Simulation summary

C15 Pt₂La
functional: DFT (PBEsol)
theoretical density: 15.14 g cm⁻³
nearest-neighbor distance averaged over all atoms: 2.895 Å
cell length a: 7.744 Å
mean bond length between the Pt site and its 6 nearest neighbours: 2.738 Å
measured: a = 7.755 Å (diffraction)

PtCuAl₂ (space group P3m1)
functional: DFT (PBEsol)
theoretical density: 9.038 g cm⁻³
nearest-neighbor distance averaged over all atoms: 2.532 Å
cell length a: 2.838 Å
lattice parameter c: 8.235 Å
mean bond length between the Pt site and its 12 nearest neighbours: 2.726 Å

Ti₂ZrC₃ (space group I4/mmm)
functional: DFT (PBEsol)
theoretical density: 5.642 g cm⁻³
nearest-neighbor distance averaged over all atoms: 2.136 Å
cell length a: 3.147 Å
lattice parameter c: 13.26 Å
mean bond length between the Zr site and its 6 nearest neighbours: 2.243 Å

silver gallium telluride (space group I4̄2d)
functional: DFT (PBEsol)
theoretical density: 6.024 g cm⁻³
nearest-neighbor distance averaged over all atoms: 2.663 Å
cell length a: 6.270 Å
lattice parameter c: 12.14 Å
average distance from Ga to its 4 nearest neighbors: 2.638 Å
measured: density 6.05 g/cm³ (chalcopyrite, X-ray), a = 6.301, c = 11.96 Å (chalcopyrite, 298 K)

matlockite-type SrFBr (space group P4/nmm)
functional: DFT (PBEsol)
theoretical density: 4.854 g cm⁻³
nearest-neighbor distance averaged over all atoms: 2.730 Å
cell length a: 4.185 Å
lattice parameter c: 7.287 Å
mean bond length between the Sr site and its 4 nearest neighbours: 2.495 Å
measured: a = 4.217, c = 7.337 Å

Sr₂HgN₂ (space group I4/mmm)
functional: DFT (r2SCAN)
theoretical density: 6.580 g cm⁻³
nearest-neighbor distance averaged over all atoms: 2.248 Å
cell length a: 3.867 Å
lattice parameter c: 13.63 Å
mean bond length between the Hg site and its 2 nearest neighbours: 2.073 Å

zincite (zinc(II) oxide)
functional: DFT (PBEsol)
theoretical density: 5.698 g cm⁻³
nearest-neighbor distance averaged over all atoms: 1.973 Å
cell length a: 3.238 Å
lattice parameter c: 5.225 Å
mean bond length between the Zn site and its 4 nearest neighbours: 1.975 Å
measured: density 5606 kg/m³, or 5.606 g/cm³ (hexagonal, 293 K), a = 3.249, c = 5.207 Å (wurtzite, 300 K)

hexagonal diamond silicon (space group P6₃/mmc)
functional: DFT (r2SCAN)
theoretical density: 2.318 g cm⁻³
nearest-neighbor distance averaged over all atoms: 2.351 Å
cell length a: 3.829 Å
lattice parameter c: 6.336 Å
mean bond length between the Si site and its 4 nearest neighbours: 2.355 Å
measured: a = 3.8, c = 6.28 Å (δ-Si, α-La type, decompressed from β-Si); Si (cubic, Fd-3m): density 2300 kg/m³